First-principles data

Crystal  Space group  System  Method  Remark  Result  lab value
trigonal Mg2HgZn3Te6  #156  -  N12-SX  -  calculated minimum direct energy gap 1.372 eV  -
GaAs  -  +6.75% shear strain between [001] and [110]  PBEsol  -  elastic strain energy 17.67 meV/atom; shear component of the stress tensor 3.687 GPa  -
rhombohedral Ga3AlPAs3  #160  at 2 GPa  MACE-MPA-0 (machine-learned potential)  without LO-TO splitting  highest phonon wavenumber at q = 0 (without LO–TO splitting) 355 1/cm  -
trigonal Cu2Al3  #164  -  RPA@r²SCAN  -  E_f -0.16 eV atom⁻¹  -
orthorhombic BaMg2O3  #71  -2.25% biaxial strain in the (010) plane  rev-vdW-DF2  -  calculated energy band gap 3.22 eV  -
hexagonal LuCuGa  #194  -  PBEsol  -  DOS within ~0.2 eV of E_F 0.517 states/eV per atom; G_VRH 59.86 GPa; Hill Young's modulus E_H 148.9 GPa; second-order elastic constant C11 206.2 GPa; second-order elastic constant C12 68.56 GPa; second-order elastic constant C13 58.80 GPa  -
tetragonal SrRuRhP2  #119  -  SevenNet-l3i5 (machine-learned potential)  -  E_f -0.99 eV atom⁻¹  -
trigonal In5AlP4Sb2  #156  -  GAM  -  mean atomic volume 28.9 A^3/atom  -
KBaAs  F-43m  -  PBEsol+D3(BJ)  without LO-TO splitting  highest phonon wavenumber at q = 0 (without LO–TO splitting) 141 1/cm  -
triclinic Cr4Mg  #2  -  r2SCAN  -  DOS within ~0.4 eV of E_F 0.846 states/eV per atom  -
trigonal SrIrO6I  #149  -  HSE06  -  calculated minimum direct energy gap 3.013 eV  -
orthorhombic In3AlP4  #38  -  mTASK  -  calculated energy band gap 2.40 eV  In3AlP4 (alloy, P63mc): band gap = 2.05 eV (nanostructure, 300 K, cathodoluminescence)
hexagonal TaPdSi  #189  -  MACE-MPA-0 (machine-learned potential)  -  E_f -0.57 eV atom⁻¹  -
monoclinic Sr2SnO2SeS  #8  -  r2SCAN  -  ε_s 17.5  -
tetragonal Cs2YbCl4  #139  -  SevenNet-0 (machine-learned potential)  without LO-TO splitting  highest phonon wavenumber at q = 0 (without LO–TO splitting) 219 1/cm  -
cubic Mg3ZnO4  #215  at 16 GPa  HSE06  -  calculated energy band gap 4.85 eV  -
monoclinic MgHgS2  #12  on the lattice of MgHgSe2  PBEsol  -  calculated minimum direct energy gap 1.650 eV  -
B2 ScRu  -  -  LDA  -  bulk elastic modulus 169 GPa  -
orthorhombic AlNbO4  #65  -  MACE-MPA-0+D3(BJ) (machine-learned potential)  -  mean atomic volume 10.5 A^3/atom  -
monoclinic Rb4Au2HCl  #10  -  r2SCAN  -  E_f -0.73 eV atom⁻¹  -
orthorhombic BaCaPd2O6  #38  -  r2SCAN  doubtful  CBM effective mass 1.24 mₑ  -
La4Ir4NiPd  C2/m  -  r2SCAN  -  average bond length from Ni to its 4 closest atoms 2.537 Å; average bond length from Pd to its 4 closest atoms 2.729 Å  -
tetragonal Mg2NbCu3  #123  -  r2SCAN  -  mean atomic volume 15.0 A^3/atom  -
cubic Hf4P  #221  -  LDA  -  DOS within ~0.2 eV of E_F 1.067 states/eV per atom  -
Li2YScSe4  P2/m  -  PET-OMat-S (machine-learned potential)  -  G_VRH 26.02 GPa; Hill Young's modulus E_H 64.93 GPa; Poisson's ratio (Hill) 0.247; polycrystalline longitudinal sound velocity 4.216 km s⁻¹; polycrystalline transverse sound velocity 2.442 km s⁻¹; Debye temperature from elastic constants 287.8 K  -
tetragonal Sr4GeS5  #79  at 1 GPa  HSE06  -  cell length a 9.339 Å; c lattice constant 5.959 Å; crystal density 3.728 g/cc; nearest-neighbor distance averaged over all atoms 2.807 Å; minimum first-shell distance around S 2.359 Å; maximum first-shell bond length around sulfur 3.030 Å  -
trigonal Ru3Rh2Ag  #156  -  r²SCAN+rVV10  -  DOS within ~0.2 eV of E_F 1.039 states/eV per atom  -
orthorhombic SrCaIr2Fe2Ge4  #21  -  SevenNet-l3i5 (machine-learned potential)  -  mean atomic volume 18.3 A^3/atom  -
Ag2ZnSiS2Te2  Fmm2  -  rev-vdW-DF2  -  DOS within ~0.4 eV of E_F 0.087 states/eV per atom  -
NiPtAg2O4  P2/m  -1.5% uniaxial strain along [010]  HSE06  -  calculated minimum direct energy gap 2.178 eV; elastic strain energy 2.267 meV/atom; applied uniaxial stress (σ > 0 for tension) -3.758 GPa  -
rhombohedral B5P3Sb2  #160  +2% biaxial strain in the (0001) plane  SevenNet-0+D3(BJ) (machine-learned potential)  -  elastic strain energy 9.028 meV/atom; average in-plane stress (σ_xx + σ_yy)/2 (tensile > 0) 5.117 GPa  -
trigonal SrOsRuO6  #149  -  HSE06  -  mean atomic volume 13.7 A^3/atom  -